Simulation summary

1T-HfS2 [P-3m1], sheet, 5 layers by HSE06@PBE → computed E$_g$^dir 2.850 eV
(100)-oriented matlockite-type BaFCl surface [#129], 4.4 Å film by vdW-DF-cx → computed E$_g$^dir 6.370 eV
(001)-oriented scheelite-type PbWO$_4$ surface, 11.9 Å film by GGA-PBEsol → computed E$_g$^dir 2.999 eV; vs lab value: bulk PbWO4 (I41/a): optical gap 4.3 eV (exciton peak from polarized reflectivity)
(010)-oriented InGaAlAs$_3$ surface [#44], 6.2 Å film by PBE0@PBE → computed E$_g$^dir 2.178 eV
CaCd2Sb2 [P-3m1], (10-11) surface, 7.1 Å film by PBE+D3(BJ) → computed E$_g$^dir 0.872 eV
Sn$_2$PtS$_2$Se$_4$ [#8], atomically thin sheet, 2 layers by HSE06@PBE → computed E$_g$^dir 1.472 eV
LuOBiS$_2$ [#129], atomically thin sheet, 2 layers by HSE06@PBE → computed E$_g$^dir 0.918 eV
(10-10)-oriented wurtzite InP surface [#186], 14.6 Å film by r2SCAN+rVV10 → computed E$_g$^dir 1.171 eV; vs lab value: InP (P63mc): band gap 1.42 eV (nanostructure, 300 K, photoluminescence)
InAl2PAs2 [Imm2], (100) surface, 4.1 Å film by HSE → computed E$_g$^dir 2.734 eV
ordered CdI$_{1.5}$Cl$_{0.5}$ [#166], atomically thin sheet, 1 layer by PBEsol+D3 → computed E$_g$^dir 2.403 eV
rock-salt BaTe [Fm-3m] by GGA-PBE → computed E$_g$^dir 1.984 eV
rock-salt PbSe [#225] by HSEsol → computed E$_g$^dir 0.641 eV; vs lab value: smallest direct gap 0.29 eV (rocksalt, 300 K, direct)
ordered Sn$_{0.5}$Ge$_{0.5}$SSe [#6] by HSE06@PBE → computed E$_g$^dir 0.968 eV
(001)-oriented ordered Si$_{0.5}$Ge$_{0.5}$ surface [#62], 10.3 Å film, hydrogen-capped by HSEsol → computed E$_g$^dir 1.271 eV
ordered Mg$_{0.5}$Zn$_{0.5}$O [#160] by AM05 → computed E$_g$^dir 1.705 eV; vs lab value: Mg0.5Zn0.5O (alloy, P63mc): band gap 4.5 eV (film)
(11-20)-oriented wurtzite AlN surface [#186], 11.0 Å film by LAK → computed E$_g$^dir 3.506 eV; vs lab value: bulk AlN (adamantine, P63mc): band gap 6.2 eV (300 K)